In₃GaAs₂Bi₂ [R3m, no. 160] was studied in DFT (LDA), where its enthalpy of formation equals -0.1 eV per atom.

InGaAl₂S₆ [P-3m1, no. 164] was studied in DFT-PBEsol, where its enthalpy of formation equals -0.7 eV per atom.

Ta₂CS [Amm2, no. 38] was studied in PET-OMat-S (machine-learned potential), where its enthalpy of formation equals -0.3 eV per atom.

Within PBE+U, AgCoMnF₆ [P321, no. 150] is found to have an enthalpy of formation of -2.2 eV per atom.

Within DFT-r2SCAN, Mg₃Hg [P6₃/mmc, no. 194] (remark: doubtful: it includes the strain energy of another functional's geometry) is found to have an enthalpy of formation of -0.2 eV per atom. When Mg3Hg (phase not stated) is measured, the formation enthalpy is -84.5 kJ/mol (298 K, Knudsen effusion mass spectrometry).

Within DFT-PBEsol, InGaP2 [P3m1] is found to have an enthalpy of formation of -0.3 eV per atom.

HfTiO₄ [I4₁/amd, no. 141] was studied in SevenNet-0 (machine-learned potential), where its enthalpy of formation equals -3.2 eV per atom. When HfTiO4 (orthorhombic alpha-PbO2 type, disordered, Pbcn) is measured, the formation enthalpy is -2034 kJ/mol (powder, 298 K, oxide-melt solution calorimetry with tabulated oxide enthalpies).

PbHg3SeTe3 [P4/mmm] was studied in MACE-MPA-0 (machine-learned potential), where its enthalpy of formation equals -0.1 eV per atom.

Within DFT-PBE, Au₃Zn [Pm-3m, no. 221] is found to have an enthalpy of formation of -0.1 eV per atom.

IrPdNi2Ge4 [Pm] was studied in DFT-PBE (remark: doubtful: it includes the strain energy of another functional's geometry), where its enthalpy of formation equals -0.3 eV per atom.

Ta2Mo2GeSi7 [P4mm] was studied in DFT-PBEsol (remark: doubtful: it includes the strain energy of another functional's geometry), where its enthalpy of formation equals -0.5 eV per atom.

Zr₂NbAl₉ [C2/m, no. 12] was studied in MACE-MPA-0 (machine-learned potential), where its enthalpy of formation equals -0.5 eV per atom.